Al2NP in P3m1, (11-20) surface, 5.2 Å film / PBEsol / ionisation energy: 5.38 eV
Te₇Se₂ in P1, triclinic / HSE06@PBE / theoretical energy band gap: 0.72 eV
α-aluminum sulfide in P6₁, hexagonal, P dopant on a S site (P_S) (site 2 of 3), 1/18 substitution / HSE06@PBE / theoretical largest energy gap near the Fermi level: 1.699 eV / theoretical highest occupied to lowest unoccupied eigenvalue gap: 1.690 eV / total spin moment ms of the cell: 1 μ_B / maximum spin magnetic moment on a single atom: 0.251 μ_B [measured: undoped Al2S3 (P61): band gap = 4.1 eV]
LiSi₂N₃(110) surface in Cmc2₁, orthorhombic, slab thickness = 13.8 Å / revTPSS (remark: doubtful: it includes the strain energy of another functional's geometry) / E_surf: 1.75 J/m²
tetragonal rutile vanadium dioxide(001) surface, slab thickness = 5.6 Å / PBEsol / average nearest-neighbour interatomic distance: 1.775 Å / film thickness (nucleus to nucleus): 4.410 Å / minimum atomic pair distance r_min: 1.742 Å
VW₂Ta₃C₆ (vanadium tungsten tantalum carbide) in P6̄, hexagonal / PBEsol (remark: doubtful: the cell and its end members may not have kept one structure) / energy relative to the composition-weighted average of VTaC₂ and WTaC₂ in their P6̄ forms: 3.363 meV atom⁻¹
orthorhombic magnesium silicon nitride in Pna2₁, orthorhombic / PBEsol / atomic volume: 10.7 Å^3/atom
perovskite potassium magnesium fluoride, neutral O interstitial (Oᵢ), supercell of 40 atoms / PBE0@PBE / theoretical largest energy gap near the Fermi level: 7.055 eV / theoretical highest occupied to lowest unoccupied eigenvalue gap: 7.055 eV
Al₃P₂As in C222, orthorhombic / MACE-MPA-0 (machine-learned potential) / bulk modulus B0: 94 GPa
CrB-type strontium monosilicide / PBE (remark: doubtful) / ⟨vF⟩: 3.589 10⁵ m/s
Zr₆CN₃ in R3, rhombohedral, S dopant on a N site (S_N) (site 1 of 3), 1/9 substitution / SevenNet-l3i5 (machine-learned potential) / substitution energy E_sub: 0.57 eV
Ti₃W₂Si₃ (titanium tungsten silicide) in P6₃/mcm, hexagonal / PBE (remark: doubtful: the average over energy may be far from the value at the Fermi level itself, and can even change the other way) / DOS within ~0.4 eV of EF: 0.696 states/eV per atom
zinc-blende gallium phosphide(110) surface, slab thickness = 5.8 Å / WC / theoretical lowest direct bandgap: 0.816 eV [measured: bulk GaP (F-43m): smallest direct gap = 2.78 eV (298 K, at zone centre)]
lonsdaleite (C) in P63/mmc, (10-10) surface, 8.7 Å film, hydrogen-capped / PBE+D3(BJ) / surface energy referenced to the bulk and molecular H₂: -0.466 J/m²
ordered Al₀.₅Ga₀.₅N(100) surface in P4̄m2, tetragonal, slab thickness = 11.0 Å / PET-OMat-S (machine-learned potential) / E_surf: 1.99 J/m²
Mg₂ZnS₃ (magnesium zinc sulfide) in Immm, orthorhombic, Cu dopant on a Zn site (Cu_Zn), 1/5 substitution / revPBE+D3 (remark: doubtful) / total spin moment ms of the cell: 0.121 μ_B / maximum spin magnetic moment on a single atom: 0.048 μ_B
monoclinic copper germanium sulfide(010) surface, slab thickness = 11.3 Å / LDA (remark: doubtful: it includes the strain energy of another functional's geometry) / E_surf: 0.62 J/m²
CdMgTe2 in P3m1, (11-20) surface, 11.4 Å film / PBE / theoretical energy band gap: 1.84 eV
rutile (titanium dioxide), (001) facet, slab thickness = 5.9 Å / HSE06 / conduction band minimum below the vacuum level: 3.56 eV [measured: TiO2 (rutile, P42/mnm): electron affinity = 3.9 eV (approximate)]
barium orthotitanate in I4/mmm, tetragonal, neutral H interstitial (Hᵢ), pure-element reservoirs, 35-atom supercell / PET-OMat-S (machine-learned potential) / E_form: 2.32 eV
Sr-Ag compound SrAg₂ in Imma, orthorhombic, (110) facet, slab thickness = 4.1 Å / AM05 / DOS within ~0.2 eV of EF: 0.289 states/eV per atom
Ge2SSe, neutral S vacancy in a sheet, 32-atom cell / PBE0@PBE / ionisation energy: 4.96 eV
PtTe (platinum telluride) in R3̄m, rhombohedral / rev-vdW-DF2 / atomic volume: 23.1 Å^3/atom [measured: volume = 22.65 Å³/atom (diffraction)]
GaAl₂P₃ (gallium aluminum phosphide) in Imm2, orthorhombic, neutral H interstitial (Hᵢ), pure-element reservoirs, 30-atom supercell / PET-OMAD-S (machine-learned potential) / E_form: 0.90 eV
TiSiC₂(101̄0) surface in P6₃mc, hexagonal, slab thickness = 5.5 Å / PBE / ionisation energy: 3.34 eV
Al2O3 in R3m / PBEsol / lattice constant a: 3.020 Å / cell length c: 17.34 Å / density ρ: 3.708 g/cc / average nearest-neighbour interatomic distance: 1.870 Å / minimum atomic pair distance r_min: 1.744 Å [measured: Al2O3 (phase not stated): density = 3.97 g/cm³ (fibre)]
NiAl in R-3m, (10-10) surface, 3.9 Å film / r²SCAN (remark: doubtful: it includes the strain energy of another functional's geometry) / E_surf: 1.76 J/m²
ordered Zr₀.₅Ti₀.₅N(101̄0) surface in R3̄m, rhombohedral, slab thickness = 4.5 Å / PBE / work function φ: 3.92 eV
TiSnS₂Se₂ in Pm, monoclinic, free-standing 2D crystal, 4-layer slab / PBE+D3(BJ) / average nearest-neighbour interatomic distance: 2.505 Å / vertical height h between the lowest and highest atoms: 20.76 Å / average interlayer spacing: 5.913 Å
α-titanium trichloride in R3̄, rhombohedral / optB88-vdW / atomic volume: 22.6 Å^3/atom [measured: volume = 24.04 Å³/atom (diffraction)]
aluminum nitride, Si dopant on an Al site (Si_Al) in a sheet, 1/16 substitution / PET-OMat-S (machine-learned potential) / substitution energy E_sub: 0.32 eV
Ge₂Si₄C in Cm, monoclinic, Mg dopant on a Si site (Mg_Si) (site 1 of 8), 1/16 substitution / LDA (remark: doubtful) / substitution energy E_sub: 1.56 eV